First-principles data

crystal & space group & case & theory & volume [Å3/atom] & measured \\
\hline
orthorhombic BaMg₂SeS₂ & Immm & +1.5% uniaxial strain along [001] & DFT-PBEsol & 23.7 & - \\
orthorhombic Pb₃O₄ & Pbam & +1.5% biaxial strain in the (100) plane & PET-OMat-S (machine-learned potential) & 18.2 & unstrained Pb3O4 (P42/mbc): volume = 18.20 Å³/atom (293 K, diffraction) \\
tetragonal ScPd₅P & P4/mmm & - & SevenNet-l3i5 (machine-learned potential) & 15.8 & - \\
monoclinic LuScAu₂O₆ & P2/m & +4.5% biaxial strain in the (100) plane & HISS & 14.1 & - \\
Ba4PBiO & I4mm & - & DFT-r2SCAN & 35.2 & - \\
CaTlSbBr6 & P312 & - & PET-OMAD-S (machine-learned potential) & 35.9 & - \\
CaRhP & P63/mmc & - & DFT-PBEsol & 19.1 & - \\
rhombohedral Y₃ScO₆ & R3̄ & +2% uniaxial strain along [11-20] & DFT-r2SCAN & 14.2 & - \\
Si & Ia-3 & at 4 GPa & DFT (LDA) & 16.9 & Si (Ia-3) at ambient pressure: volume = 18.26 Å³/atom (diffraction) \\
rhombohedral ordered Sn₀.₂₅Ge₀.₇₅S₀.₅Se₀.₅ & R3m & at 3 GPa & DFT (LDA) & 20.2 & - \\
tetragonal Pb₃W₂N₆ & I4/mmm & - & DFT-HSE06 & 15.5 & - \\
tetragonal ScSnTe & P4/nmm & -1% biaxial strain in the (001) plane & DFT-r2SCAN & 24.9 & - \\
Cs2SrH4 & I4/mmm & - & PET-MAD-S 1.6+D3(BJ) (machine-learned potential) & 25.7 & - \\
trigonal PbRuTeO₆ & P312 & at 2.5 GPa & DFT-r2SCAN & 13.9 & - \\
rhombohedral FrYSe₂ & R3̄m & - & MS0 & 33.6 & - \\
monoclinic Zn₂HgAsI₃ & Pm & - & PET-OMAD-S (machine-learned potential) & 33.4 & - \\